Calculated properties

[PBEsol] layered LiCoO2 (R-3m): lowest optical phonon frequency at Γ (imaginary shown as negative) = 241.9 cm-1, average κ_L at 300 K = 27.80 W m-1 K-1, basal-plane (⊥ c) lattice thermal conductivity at T = 300 K = 38.03 W m-1 K-1, κ_L along the c axis at 300 K = 7.319 W m-1 K-1, lattice thermal conductivity (κ_xx + κ_yy + κ_zz)/3 at 300 K with one isotope per element = 28.32 W m-1 K-1; vs experimental value: thermal conductivity 4 W/(m K) (polycrystal, 280 K, steady-state)
[PBEsol] MgO (Fm-3m), +1% biaxial strain in the (110) plane: lowest optical phonon frequency at Γ (imaginary shown as negative) = 362.3 cm-1
[SevenNet-0+D3(BJ) (machine-learned potential)] B1 NaCl, (001) in-plane biaxial strain of +1.5%: lowest optical phonon frequency at Γ (imaginary shown as negative) = 152.6 cm-1
[WC] β-Sn, (001) biaxial strain, ε_∥ = +2.4%, ε_⊥ = 0: lowest optical phonon frequency at Γ (imaginary shown as negative) = 45.86 cm-1